Calculated properties

At the LDA level, hexagonal Ga2 N1 P1 (P-6m2, no. 187) (keeping the Al2NP lattice) (remark: doubtful) shows a density of states N(E) averaged over approximately EF ± 0.2 eV of 0.092 states/eV per atom.
According to GW (G0W0 from LDA), tetragonal F2 O1 Ti1 (P4/mmm, no. 123) (under 4.5 GPa) (remark: doubtful: the step to a band edge, which was taken from another method's bands, may not hold here) has a calculated band gap of 4.24 eV. Experiment gives F2 O1 Ti1 (cubic, Pm-3m) at ambient pressure a band gap of 2.97 eV (powder, UV-Vis diffuse reflectance).
At the PBEsol level, rock-salt InN ([110]–[001] shear strain: +2.25%) shows a total DOS at the Fermi energy of 0.005 states/eV per atom, an E(ε) − E(0) of 2.463 meV per atom and a shearing stress (τ) of 2.808 GPa.
At the PBE level, orthorhombic PbCP2H5I3 (Amm2, no. 38) shows a lowest optical-branch frequency at the BZ center (negative for an imaginary mode) of -762.2 cm^-1.